Tl$_3$Cd$_2$I$_7$ (Pbam); r²SCAN+rVV10; E(VB) − E(VB−1): 0.00 eV
AmMg$_3$P$_3$ (P6$_3$/mmc); r2SCAN meta-GGA; N(E$_F$) with SOC: 0.29 per eV per atom
Mg$_6$ZnGa$_5$ (Cmmm); r2SCAN meta-GGA; ε$_2$ at 0.5 eV excluding the intraband (Drude) term: 70; ε$_2$ at 0.75 eV excluding the intraband (Drude) term: 23; ε$_2$ at 1 eV excluding the intraband (Drude) term: 21; ε$_2$ at 1.25 eV excluding the intraband (Drude) term: 34; ε$_2$ at 1.5 eV excluding the intraband (Drude) term: 16; ε$_2$ at 2 eV excluding the intraband (Drude) term: 15
Li$_6$NiCo(CO$_3$)$_2$(PO$_4$)$_2$ (Pm); r²SCAN+U; Weiss constant θ: -15 K
CuAu$_2$InTe$_4$ (I$\bar{4}$2m); r²SCAN+rVV10; occupation n_3d per Cu atom: 9.7; occupied Cu 3d band center relative to the Fermi level: -2.65 eV; occupation n_5d per Au atom: 9.7; occupied Au 5d band center relative to the Fermi level: -4.18 eV; occupation n_5s per In atom: 1.2; occupied In 5s band center relative to the Fermi level: -6.09 eV
LiZrRhGe (F-43m); r²SCAN shifted to the HSE06 gap; direct absorption coefficient at 589 nm: 0.00 per μm; maximum theoretical PV efficiency for a 0.5-micrometer-thick absorber (direct absorption only): 8.5 %
BaFe2Se3 (Pm); r²SCAN+rVV10; Pugh's ductility index (B/G): 2.28; longitudinal acoustic velocity: 3.34 km/s; shear sound velocity: 1.76 km/s; average elastic wave velocity v$_m$: 1.97 km/s; Debye temp.: 201 K; κ$_{ph}$,min: 0.45 W/(m·K); vs measured: BaFe2Se3 (orthorhombic, double chains of edge-sharing FeSe4 tetrahedra, Pnma): Debye temperature 205 K (single crystal, calorimetric, heat capacity)
CaPd7Au4 (P-1); r2SCAN meta-GGA; shortest Pd–Au distance: 2.80 angstrom; distance between nearest palladium atoms: 2.80 angstrom; shortest Ca–Pd distance: 2.85 angstrom
MnRh$_4$Zn$_2$Ge (P4/mmm); r2SCAN meta-GGA; Mn 3d PDOS at E$_F$ (states/eV/Mn atom): 0.37; Rh 4d PDOS at E$_F$ (states/eV/Rh atom): 0.63; Zn 3d PDOS at E$_F$ (states/eV/Zn atom): 0.012; Ge 4s PDOS at E$_F$ (states/eV/Ge atom): 0.034; Ge 4p PDOS at E$_F$ (states/eV/Ge atom): 0.14
PuI$_2$F (R3m); HSE06 hybrid DFT; calculated minimum direct band gap: 2.62 eV
BiInSe (Pnma); r²SCAN+rVV10; principal component of the electric field gradient at the bismuth site: -10.3 ×10²¹ V/m²; EFG asymmetry (Bi): 0.54; magnitude of C$_Q$(Bi): 105 MHz; highest ν$_{NQR}$(Bi): 17.1 MHz; principal component of the electric field gradient at the indium site: -13.5 ×10²¹ V/m²; EFG asymmetry (In): 0.09
MgRhPtGa (F$\bar{4}$3m); r2SCAN meta-GGA (remark: elastically unstable); 11 component of the elastic stiffness tensor in Voigt notation: 148 GPa; 12 component of the elastic stiffness tensor in Voigt notation: 188 GPa; 44 component of the elastic stiffness tensor in Voigt notation: 93.5 GPa
CaAu$_3$InAl (C2/c); r2SCAN meta-GGA; CIELAB lightness L*: 87; color coordinate a*: 0.00; CIELAB yellow-blue coordinate b*: 2; metric chroma C*$_{ab}$: 2
C9H6DyN3O7 (P-1); r²SCAN+rVV10; mean atoms-in-molecules (AIM) charge on Dy: 2.29 e; mean atoms-in-molecules (AIM) charge on C: 0.82 e; mean atoms-in-molecules (AIM) charge on O: -1.27 e; mean atoms-in-molecules (AIM) charge on N: -0.99 e; mean atoms-in-molecules (AIM) charge on H: 0.36 e
Sc$_3$Rh$_2$In (P4/mmm); r2SCAN meta-GGA; ε$_2$ at 0.5 eV excluding the intraband (Drude) term: 64; ε$_2$ at 0.75 eV excluding the intraband (Drude) term: 53; ε$_2$ at 1 eV excluding the intraband (Drude) term: 32; ε$_2$ at 1.25 eV excluding the intraband (Drude) term: 21; ε$_2$ at 1.5 eV excluding the intraband (Drude) term: 16; ε$_2$ at 2 eV excluding the intraband (Drude) term: 14
SrMg$_5$In$_7$ (Imm2); r2SCAN meta-GGA; 44 component of the elastic stiffness tensor in Voigt notation: 18.4 GPa; 55 component of the elastic stiffness tensor in Voigt notation: 20.5 GPa; 66 component of the elastic stiffness tensor in Voigt notation: 17.9 GPa
KReO2F4 (P-421m); HSE06 hybrid DFT; calculated bandgap: 5.09 eV
VTe$_2$ (R3m); HSE06 hybrid DFT; calculated minimum direct band gap: 1.08 eV
Ti$_6$Sn$_2$N (Fm$\bar{3}$m); r2SCAN meta-GGA; modulus of rigidity: 38.8 GPa; tensile modulus: 106 GPa; Poisson's ratio (μ): 0.37; crystal density: 6.18 g cm⁻³; bulk modulus: 138 GPa; A^U: 10
LaIrGa (P6$_3$/mmc), recoil-free γ-ray resonance absorption by iridium-193; r2SCAN meta-GGA; chemical isomer shift of Ir relative to iridium metal: 1.25 mm/s
Co$_5$SiB$_2$ (I4/mcm); r2SCAN meta-GGA; spectral reflectance R(λ) at 450 nm: 50 %; spectral reflectance R(λ) at 550 nm: 53 %; spectral reflectance R(λ) at 633 nm: 54 %; spectral reflectance R(λ) at 650 nm: 55 %
LuVF6 (C2/m); r²SCAN+U; opposite-spin valence band edge below the VBM: 2.67 eV; absolute difference between majority- and minority-spin CBM energies: 1.24 eV
BaScAsH$_2$ (Cmcm); r²SCAN with spin–orbit coupling; spin splitting of the valence band: 0.00 meV; linear spin-splitting coefficient for holes: 0.00 eV Å; conduction-band spin splitting: 0.00 meV; CB spin-splitting coefficient α: 0.00 eV Å
Cs$_3$RbF (P2$_1$/c); r²SCAN+rVV10; occupation n_5p per Cs atom: 6.0; occupied Cs 5p band center relative to the Fermi level: -10.86 eV; occupation n_4p per Rb atom: 6.0; occupied Rb 4p band center relative to the Fermi level: -13.65 eV; occupation n_2p per F atom: 5.9; occupied F 2p band center relative to the Fermi level: -5.52 eV
YNiPdGe$_2$ (I$\bar{4}$m2); r2SCAN meta-GGA; (ρλ)_max (worst transport axis): 13.7 ×10⁻¹⁶ Ω m²
Fr2PuF6 (P-3m1); r2SCAN meta-GGA; atomic volume: 21.8 Å³ per atom
RbCeRuH$_6$ (F$\bar{4}$3m); r2SCAN meta-GGA; occupation n_4d per Ru atom: 7.5; barycentre of the filled part of the Ru 4d band referenced to the valence band edge E$_v$: -1.60 eV; occupation n_1s per H atom: 1.2; barycentre of the filled part of the H 1s band referenced to the valence band edge E$_v$: -3.30 eV
SrPtGa$_3$ (Cmcm); r2SCAN meta-GGA; Sr 4d PDOS at E$_F$ (states/eV/Sr atom): 0.25; Pt 5d PDOS at E$_F$ (states/eV/Pt atom): 0.19; Ga 4s PDOS at E$_F$ (states/eV/Ga atom): 0.034; Ga 4p PDOS at E$_F$ (states/eV/Ga atom): 0.22
LaMgPH$_2$ (P4mm); HSE06 hybrid DFT; calculated bandgap: 1.69 eV
CaLa$_2$Ag$_3$ (P4/mmm); r2SCAN meta-GGA; atomic volume: 26.9 Å³ per atom
PtAu$_2$Bi$_4$ (Cmmm); r²SCAN+rVV10; Bader volume averaged over Pt sites: 25.1 Å^3; Bader volume averaged over Au sites: 26.1 Å^3; Bader volume averaged over Bi sites: 27.9 Å^3
Cs$_2$KCd$_2$Br$_7$ (I4/mmm); r²SCAN+rVV10; mean atoms-in-molecules (AIM) charge on Cs: 0.85 e; mean atoms-in-molecules (AIM) charge on K: 0.90 e; mean atoms-in-molecules (AIM) charge on Cd: 1.09 e; mean atoms-in-molecules (AIM) charge on Br: -0.68 e